DFT results

When cubic Cu in Fm-3m (at p = 4.5 GPa) is calculated with MEAM (force field), the V/N is 11 Å³/atom. Experiment gives Cu (Fm-3m) at ambient pressure a volume of 11.83 Å³/atom (diffraction). We ran r²SCAN on cubic Li2PtGa in F-43m and found that its V/N is 14 Å³/atom. In the lab, Li2PtGa (F-43m) shows a volume of 13.97 Å³/atom (diffraction). We ran MS2 on rock-salt SrTe in Fm-3m (at p = 0.5 GPa) and found that its V/N is 37 Å³/atom. When K2NiF4-type Ba2SnO4 is calculated with LDA, the V/N is 16 Å³/atom. Experimentally, it has a volume of 16.17 Å³/atom (diffraction). When CuAu-ordered In0.5Ga0.5P (ε_biax = +1% in the (001) plane) is calculated with AM05, the V/N is 23 Å³/atom. When Nb2SnC MAX phase is calculated with r²SCAN, the V/N is 16 Å³/atom. We ran PET-MAD-S 1.6 (machine-learned potential) on half-Heusler VFeSb (at p = 4 GPa) and found that its V/N is 15 Å³/atom. When rhombohedral AlBAs2 in R3m is calculated with GGA-PBEsol, the V/N is 18 Å³/atom. When zinc-blende BeSe (-1.5% uniaxial deformation along [111]) is calculated with GGA-PBEsol, the V/N is 17 Å³/atom. We ran LDA on cubic Rb2Se (ε_biax = +0.75% in the (001) plane) and found that its V/N is 40 Å³/atom. In experiments on unstrained Rb2Se (Fm-3m), the volume is 42.97 Å³/atom (diffraction). When BaSr3F8 in Pm-3m is calculated with PET-OMAD-S (machine-learned potential), the V/N is 17 Å³/atom. When Pt in Fm-3m (+1.5% uniaxial strain along [110]) is calculated with AM05+SOC, the V/N is 15 Å³/atom. Experimentally, unstrained Pt (Fm-3m) has a volume of 15.09 Å³/atom (diffraction). When NaNSiO in R3m is calculated with GGA-PBEsol, the V/N is 16 Å³/atom. We ran PET-OMat-S (machine-learned potential) on cubic CoCuAl2 in Fm-3m and found that its V/N is 12 Å³/atom. We ran GGA-PBEsol on antifluorite Na2Te (-1% uniaxial deformation along [001]) and found that its V/N is 32 Å³/atom. As measured, unstrained Na2Te (Fm-3m) has a volume of 32.42 Å³/atom (diffraction). We ran GGA-PBE on Mo2CSi in Pmm2 and found that its V/N is 13 Å³/atom. When tetragonal ordered K2Se0.5S0.5 in P4/mmm is calculated with LDA, the V/N is 33 Å³/atom. We ran MACE-MPA-0 (machine-learned potential) on AlHfCN in R3m and found that its V/N is 11 Å³/atom. When rocksaline MgMoN2 is calculated with PET-MAD-S 1.6 (machine-learned potential), the V/N is 10 Å³/atom. Measurements on it find a volume of 9.68 Å³/atom (298 K, diffraction). When alpha-Zr2N2S is calculated with PET-OMAD-S (machine-learned potential), the V/N is 14 Å³/atom. Experimentally, it has a volume of 14.43 Å³/atom (diffraction). We ran GGA-PBEsol on tetra-auricupride (AuCu) and found that its V/N is 14 Å³/atom. Experimentally, AuCu (P4/mmm) has a volume of 14.39 Å³/atom (diffraction). We ran rSCAN on zinc-blende ZnSe (+1% uniaxial deformation along [001]) and found that its V/N is 23 Å³/atom. Experiment gives unstrained ZnSe (F-43m) a volume of 22.55 Å³/atom (diffraction). We ran GGA-PBEsol on zinc-blende AlAs in F-43m (-2.4% uniaxial deformation along [110]) and found that its V/N is 23 Å³/atom. In experiments on unstrained AlAs (F-43m), the volume is 22.67 Å³/atom (diffraction). When zinc-blende BAs is calculated with LDA, the V/N is 13 Å³/atom. When BAs (F-43m) is measured, the volume is 13.63 Å³/atom (diffraction). When trigonal Ta2NbCN2 in P3m1 is calculated with GGA-PBEsol, the V/N is 11 Å³/atom. When rhombohedral CaCdC2O6 in R-3 is calculated with PBE+D3, the V/N is 12 Å³/atom. We ran GFN1-xTB (tight binding) on zinc-blende InP in F-43m (+3% uniaxial strain along [001]) and found that its V/N is 27 Å³/atom. In experiments on unstrained InP (F-43m), the volume is 25.41 Å³/atom (diffraction). We ran PET-OMAD-S (machine-learned potential) on tetragonal GaAl2SbAs2 in I-4m2 and found that its V/N is 25 Å³/atom. When B1 NaBr is calculated with rSCAN, the V/N is 26 Å³/atom. Experimentally, it has a volume of 26.64 Å³/atom (diffraction). When Ga3P2Sb in I-4m2 is calculated with r2SCAN+rVV10, the V/N is 23 Å³/atom. When cubic TiWRuAl in F-43m is calculated with GGA-PBE, the V/N is 15 Å³/atom. We ran GGA-PBEsol on hexagonal Ti in P6/mmm and found that its V/N is 16 Å³/atom. Experiment gives Ti (P63/mmc) a volume of 17.64 Å³/atom (diffraction).